Simulation summary

compound; symmetry; system; theory; remark; computed lowest direct band-gap energy E_dir [eV]; experiment
MgCdSe2; P3m1; (11-20) surface, 4.3 Å film; HSE06@PBE; -; 3.381; -
(11-20)-oriented YSeH surface; P-6m2; 3.8 Å film; HSE06@PBE; -; 1.987; -
PbS; P63mc; (10-10) surface, 14.2 Å film; DFT-HSE06; -; 1.122; bulk PbS (rocksalt, Fm-3m): smallest direct gap = 0.41 eV (300 K, direct)
PtPBr; P3m1; sheet, 2 layers; PBE+D3(BJ); -; 1.642; -
Ga4AlAs5; I-4; (100) surface, 18.0 Å film; DFT-PBE; -; 1.050; Al0.2Ga0.8As (alloy, F-43m): band gap = 1.76 eV (film, low temperature, -400 mV bias, photocurrent onset)
(110)-oriented beta-PtI2 surface; -; 10.3 Å film; DFT-r2SCAN; -; 0.686; -
(010)-oriented MgCdZn2O4 surface; Cm; 5.0 Å film; HSE06@PBE; -; 3.119; -
SrZrO3; Pnma; (100) surface, 11.6 Å film; DFT-PBE; -; 3.670; -
(11-20)-oriented In2PAs surface; R3m; 10.6 Å film; DFT-PBEsol; -; 0.860; -
In2AlSb2As; Imm2; -; DFT-PBEsol; doubtful: the gap is so narrow that the bands may be crossed or inverted; 0.024; -
InAlSb2; I-42d; -; HSE06@PBE; -; 1.212; -
(10-10)-oriented wurtzite GaSb surface; -; 11.2 Å film; PBE+D3(BJ); -; 0.796; GaSb (P63mc): band gap = 0.84 eV (nanostructure, monochromated valence EELS onset)
CaMgTe2; P3m1; (11-20) surface, 7.1 Å film; LAK; -; 2.920; -
(11-20)-oriented HfSiC2 surface; R3m; 11.5 Å film; HSE06@PBE; -; 1.418; -
(110)-oriented HfSnS4 surface; Imma; 10.3 Å film; HSE06@PBE; -; 1.981; -
(001)-oriented AlPO4 surface; P21; 4.5 Å film; DFT-HSE06; -; 7.311; -